Computed values

## Mg3MoO6 in #12
r²SCAN results
V/N: 11 A^3/atom

## Te2V in #186, at 2 GPa
LDA results
remark: doubtful
V/N: 23 A^3/atom
experiment: Te2V (C2/m) at ambient pressure: volume 24.47 Å³/atom (diffraction)

## ordered ZnSe0.5Te0.5 in #160, R3m order with 38% unlike pairs
r²SCAN results
V/N: 26 A^3/atom

## CuMo7 in #123
GGA-PBEsol results
V/N: 15 A^3/atom

## ordered InGaSn0.5Ge0.5S3 in #38
HSE06 results
V/N: 21 A^3/atom

## Al7Co2Nb2Ta in #8, -1.5% uniaxial strain along [010]
PET-OMat-S (machine-learned potential) results
V/N: 15 A^3/atom

## CuGaScTe4 in #16
GGA-PBEsol results
V/N: 31 A^3/atom

## ordered In2.5Al0.5As0.5P3.5 in #160, -1% biaxial strain in the (0001) plane
GGA-PBEsol results
V/N: 24 A^3/atom

## ordered Sb0.5P0.5As2Al2 in #160
SCAN results
V/N: 24 A^3/atom

## HgPb5S6 in #12, -0.8% biaxial strain in the (001) plane
GGA-PBEsol results
V/N: 25 A^3/atom

## Ni4Sn3Ti in #139
r²SCAN results
V/N: 15 A^3/atom

## FeCo3Pd3 in Imm2
GGA-PBEsol results
V/N: 12 A^3/atom